Crystal	Space group	System	Functional	Result	observed
Tm2Ho3S6	C2/m	-	anisotropic Eliashberg theory in r2SCAN	superconducting transition temperature from anisotropic Eliashberg theory with the r2SCAN functional 0.5 K	-
VNb2O3	P4/mmm	nonmagnetic calculation	r2SCAN+U	volume per atom 12 Å³/atom	-
ZnMg6C3	Ia-3	-	r2SCAN	ΔHf 0.5 eV/atom	-
BeSiP2	I-42d	temperature: 300	r2SCAN	LTC in the direction of easiest heat flow at 300 K from the phonon Boltzmann equation at the r2SCAN level 131.80 W m-1 K-1; Tr(κL)/3 of the isotopically pure material at 300 K (BTE, r2SCAN functional) 128.84 W m-1 K-1; relative weight of four-phonon processes in the scattering of heat-conducting phonons at 300 K (r2SCAN Boltzmann transport) 5.1 %; Λ50 at 300 K (phonon BTE, r2SCAN) 641.4 nm; κL along a at 300 K (BTE, r2SCAN) 123.91 W m-1 K-1; κL along b at 300 K (r2SCAN, phonon BTE) 123.91 W m-1 K-1	-
TaV3O6	R3	-	r2SCAN+U	theoretical minimum direct band gap 0.55 eV	-
Ga3Co8Fe4Ge	R-3m	-	r2SCAN	ΔHf -0.3 eV/atom	-
Pd2RbP2	C2/c	-	r2SCAN	volume per atom 24 Å³/atom	-
HfZrAl6	I4mm	spin-orbit: if heavy	the Boltzmann equation for a metal (on r2SCAN's electron-phonon coupling, with PBEsol's spin-orbit correction)	phonon-limited electrical resistivity at 300 K (r2SCAN, including any spin-orbit correction) 11.09 micro-ohm cm; r2SCAN electron-phonon resistivity at 300 K in the lowest-resistivity direction, including any SOC correction 9.23 micro-ohm cm; resistivity anisotropy ρ_max/ρ_min (r2SCAN, with any spin-orbit correction) 2.01; electronic mean free path ℓ at T = 300 K from r²SCAN, with any spin–orbit coupling correction included 17.7 nm; electron transport relaxation time τtr at 300 K (Drude model, r2SCAN, incl. any SOC correction) 21.5 fs; r2SCAN square-wire resistivity ρ (w = 8 nm, T = 300 K, any SOC correction included) 28.2 micro-ohm cm	-
Mg4Ti5N9	C2/m	-	r2SCAN	volume per atom 10 Å³/atom	-
C15 Co2Hf	-	-	r2SCAN, at 300 K with vibrations	r2SCAN volume at 300 K including vibrational effects 13.75 Å³/atom	volume = 13.68 Å³/atom (diffraction)
In2Pt	Fm-3m	-	r2SCAN	ρ_calc 10.74 g/cm³; E_compound − E_competing phases -50 meV per atom; cohesive energy 4.10 eV/atom; density of states at the Fermi level 0.37 per eV per atom	density = 10.94 g/cm³ (damiaoite, given as specific gravity)
ordered Mg0.5Zn0.5P2	P4_1	-	HSEsol	static εr 9	-